DFT results

## BaPbZr2O6 (space group Pmm2), (001) biaxial strain, ε = -3%
LDA results
computed band gap: 3.6 eV

## TaGeSi (space group Fdd2), uniaxial strain ε = +1.5% along [100]
r²SCAN results
computed band gap: 0.0 eV
measured: unstrained TaGeSi (phase not stated): band gap 0 eV (metallic, no gap)

## KLi6BiO6 (space group R-3m)
HSE06@PBE results
computed band gap: 3.0 eV

## wurtzite magnesium selenide
PBEsol results
computed band gap: 2.5 eV
measured: MgSe (zinc blende, F-43m): band gap 4.05 eV (300 K)

## Li4InVO6 (space group Cm)
PBE0 results
computed band gap: 4.8 eV

## chromium diselenide (space group P-3m1)
rev-vdW-DF2 results
computed band gap: 0.0 eV
measured: CrSe2 (1H (trigonal prismatic) monolayer, P63/mmc): band gap 0.75 eV (monolayer, film, nanostructure, scanning tunneling spectroscopy)

## Pt2CuAl6 (space group I4/mmm), (001) biaxial strain, ε = -0.75%
r2SCAN+SOC results
computed band gap: 0.0 eV

## CsCdBr3 (space group P63/mmc), -1% uniaxial strain along [11-20]
HSE06@PBE results
computed band gap: 3.9 eV
measured: unstrained CsCdBr3 (P63/mmc): optical gap 4.1 eV (experimental value quoted from earlier work)

## InGaAl2O6 (space group Cm), (001) biaxial strain, ε = -1%
HSE06@PBE results
computed band gap: 4.6 eV

## ZnTe (space group P6422)
PBEsol results
computed band gap: 0.5 eV
measured: ZnTe (sphalerite, F-43m): band gap 2.25 eV (at Γ)

## MgZnO2 (space group Pmn21), +0.8% biaxial strain in the (001) plane
HSE06@PBE results
computed band gap: 3.5 eV
measured: Mg0.5Zn0.5O (alloy): band gap 4.5 eV (film, metastable solid solution)

## Bi3TaO7 (space group P-1)
HSE06@PBE results
computed band gap: 3.7 eV

## NbW (space group R-3m)
PBE results
computed band gap: 0.0 eV

## Mg3S2Se (space group P-3m1), (11-20) biaxial strain, ε = +1%
GW (G0W0@PBE) results
computed band gap: 3.1 eV

## tetragonal perovskite barium metatitanate, +2% equibiaxial strain in (001), other strain components zero
GW (G0W0@PBE) results
computed band gap: 3.3 eV
measured: BaTiO3 (P4mm): band gap 3.3 eV (n-type)

## Ag9InSn2 (space group P-6m2), (11-20) biaxial strain, ε = -1.2%
PBEsol results
computed band gap: 0.0 eV

## antimony sesquioxide (space group Fdd2)
HSE06@PBE results
computed band gap: 4.1 eV
measured: Sb2O3 (Fd-3m): optical gap 4.0 eV (roughly, for indirect transitions, at an unstated temperature, by optical measurements)

## 4H-gold, initially P63/mmc
r²SCAN results
computed band gap: 0.0 eV
measured: Au (Fm-3m): band gap 0 eV (a metal, no gap)

## SiZr3O8 (space group Pmm2)
PBEsol results
computed band gap: 2.7 eV

## Al2PAs (space group R3m), (0001) biaxial strain, ε = +1.2%
PBE0 results
computed band gap: 2.8 eV

## GaB5N4P2 (space group Amm2), at 1.5 GPa
GFN1-xTB (tight binding) results
computed band gap: 0.0 eV

## HfPtS4 (space group P2/m)
HSE06 results
computed band gap: 1.3 eV

## SbPbBiO6 (space group P312)
PBEsol0 results
computed band gap: 2.5 eV

## zinc-blende cadmium(II) selenide (space group F-43m), uniaxial strain ε = +0.5% along [110]
PBE0 results
computed band gap: 2.0 eV
measured: unstrained CdSe (sphalerite, F-43m): band gap 1.7 eV (300 K, direct)

## lithium calcium aluminium fluoride (space group P-31c)
PBE0@PBE results
computed band gap: 10.7 eV
measured: band gap 12.65 eV (Li2ZrF6 type)

## AgIn (space group P-6m2), uniaxial strain ε = -2% along [11-20]
PBEsol results
computed band gap: 0.0 eV

## BAlN2 (space group P-4m2)
GW (G0W0@PBE) results
computed band gap: 4.5 eV

## RbAuSe (space group Cmcm), +0.8% biaxial strain in the (100) plane
PBEsol results
computed band gap: 1.7 eV

## cadmium(II) telluride, uniaxial strain ε = +1.2% along [111]
r²SCAN results
computed band gap: 1.1 eV
measured: unstrained CdTe (F-43m): band gap 1.4 eV (298 K, direct)

## CaMgF4 (space group P4/mmm), (100) biaxial strain, ε = -1%
PW91 results
computed band gap: 6.3 eV

## CdZnS2 (space group Ima2), -4.5% equibiaxial strain in (100), other strain components zero
HSE06@PBE results
computed band gap: 2.6 eV

## InSc2BN4 (space group Cm), +1.5% equibiaxial strain in (010), other strain components zero
r2SCANh results
computed band gap: 1.7 eV